First-principles data

We ran PET-OMAD-S (machine-learned potential) on cubic CsW<sub>2</sub>N<sub>6</sub> (space group Fd-3m) (remark: without LO-TO splitting) and found that its highest phonon wavenumber at q = 0 (without LO–TO splitting) is 899 cm-1.

We ran PBE on Si6C (space group R3m) (-1.5% uniaxial strain along [11-20]) and found that its N(E) within ~0.4 eV of E<sub>F</sub> is 0.098 states/eV per atom.

We ran rev-vdW-DF2 on orthorhombic MgGeO<sub>2</sub> (space group Cmc2<sub>1</sub>) and found that its density ρ is 4.445 g/cm3, its avg. NN distance r<sub>NN</sub> is 1.943 Å, its a is 4.292 Å, its lattice constant b is 4.511 Å, its c-axis length is 9.951 Å and its mean distance between the magnesium site and the 4 closest atoms is 2.119 Å.

When rocksalt GaN (space group Fm-3m) ((001) biaxial strain, ε = -4.5%) is calculated with HSE06@PBE, the calculated E<sub>g</sub> (direct) is 3.562 eV. As measured, unstrained GaN (2H, P63mc) has a band gap of 3.39 eV (direct).

When NaCl-type CdTe ((001) biaxial strain, ε = -4.5%) is calculated with PBE+D3(BJ), the N(E) within ~0.2 eV of E<sub>F</sub> is 0.345 states/eV per atom, the average electron speed at the Fermi level is 6.785 10⁵ m/s, the strain-induced change in total energy is 48.51 meV/atom and the mean in-plane stress σ<sub>∥</sub> (positive = tensile) is -7.132 GPa.

When zincblende SiGe ((001) biaxial strain, ε = +0.75%) is calculated with PBE, the density ρ is 3.748 g/cm3, the avg. NN distance r<sub>NN</sub> is 2.438 Å, the shortest Si nearest-neighbour distance is 2.438 Å, the maximum first-shell Si–neighbour separation r<sub>max</sub> is 2.438 Å and the strain component in the direction normal to (001) is -0.539 %.

We ran PBEsol on rhombohedral Ga<sub>5</sub>AlSb<sub>6</sub> (space group R3) and found that its ΔH<sub>f</sub> is -0.11 eV per atom.

When rhombohedral BiRuO<sub>3</sub> (space group R3m) is calculated with rSCAN, the calculated E<sub>gap</sub> is 0.00 eV.

When cubic Ba<sub>2</sub>ZrTiO<sub>6</sub> (space group Fm-3m) (R3m symmetry prior to optimization) is calculated with PBEsol, the energy relative to the Fm-3m phase is 0.00 meV/atom.

We ran PBE on Y3Co2Ge2 (space group Pbcm) and found that its mean atomic volume is 19.5 Å^3/atom.

We ran PET-MAD-S 1.6 (machine-learned potential) on orthorhombic Pb<sub>3</sub>Zr<sub>2</sub>TiO<sub>9</sub> (space group Amm2) (at 2 GPa) and found that its mean atomic volume is 13.7 Å^3/atom.

When Cu2AlGaSe4 (space group P-3m1) is calculated with PBE, the density ρ is 4.837 g/cm3, the avg. NN distance r<sub>NN</sub> is 2.355 Å, the a is 3.830 Å, the c-axis length is 14.58 Å and the mean distance between the selenium site and the 4 closest atoms is 2.520 Å.

We ran PBE on cubic KNbO<sub>3</sub> (space group Pm-3m) and found that its a is 4.026 Å, its density ρ is 4.582 g/cm3, its avg. NN distance r<sub>NN</sub> is 2.180 Å, its shortest O nearest-neighbour distance is 2.013 Å and its maximum first-shell O–neighbour separation r<sub>max</sub> is 2.013 Å. In experiments on it, a = 4.02 Å (E2_1 (perovskite type), listed as cubic, diffraction) and the density is 4.634 g/cm³ (cubic perovskite, calculated from crystal structure).

When a freestanding sheet of MnPS<sub>3</sub> is calculated with r²SCAN (remark: not the ground state), the average in-plane Young's modulus of the sheet is 63.55 N/m and the maximum spin magnetic moment on a single atom is 4.402 Bohr magnetons.

We ran PBEsol on Sc3TaO7 (space group C2221) (+0.8% biaxial strain in the (010) plane) and found that its a is 7.262 Å, its lattice constant b is 9.947 Å, its c-axis length is 7.121 Å, its density ρ is 5.524 g/cm3, its avg. NN distance r<sub>NN</sub> is 2.018 Å and its shortest Sc nearest-neighbour distance is 2.053 Å.

When fluorite HfO<sub>2</sub> is calculated with PBEsol, the calculated E<sub>g</sub> (direct) is 3.784 eV. In experiments on HfO2 (monoclinic, P21/c), the smallest direct gap is 5.61 eV (powder, 300 K, diffuse reflectance).

We ran PBE0 on monoclinic Mn<sub>2</sub>P<sub>2</sub>O<sub>7</sub> (space group C2/m) (C2/m symmetry prior to optimization) and found that its total magnetic moment per atom is 0.91 μ_B/atom.

We ran WC on a sheet of BiScTe3 (remark: doubtful) and found that its E<sub>vac</sub> − E<sub>VBM</sub> is 4.51 eV.

We ran PBE on Pb3STe2 (space group I4/mmm) (+1.6% biaxial strain in the (001) plane) and found that its conduction-band effective mass is 0.18 mₑ.

We ran PBE on rhombohedral YAlO<sub>3</sub> (space group R-3) (remark: doubtful: it includes the strain energy of another functional's geometry) and found that its ΔH<sub>f</sub> is -3.13 eV per atom. In experiments on YAlO3 (perovskite, Pnma), the formation enthalpy is -1813.4 kJ/mol (298 K).

When cubic Lu<sub>3</sub>V<sub>8</sub>Ru<sub>3</sub>Ga (space group Pm-3m) is calculated with PBE, the total magnetic moment per atom is 0.00 μ_B/atom.

We ran AM05 on orthorhombic Sc<sub>5</sub>InN<sub>6</sub> (space group Cmmm) ((100) biaxial strain, ε = +1%) (remark: doubtful: the gap is so narrow that the bands may be inverted) and found that its orientationally averaged effective hole mass (harmonic average) is 0.329 mₑ.

We ran PBEsol on tetragonal SnWO<sub>5</sub> (space group I4mm) (at 15 GPa) and found that its a is 5.271 Å, its c-axis length is 8.085 Å, its density ρ is 5.657 g/cm3, its avg. NN distance r<sub>NN</sub> is 1.818 Å, its shortest Sn nearest-neighbour distance is 1.927 Å and its maximum first-shell Sn–neighbour separation r<sub>max</sub> is 1.942 Å.

We ran SCAN on rhombohedral InScGaAlO<sub>6</sub> (space group R3) and found that its conduction-band effective mass is 0.36 mₑ.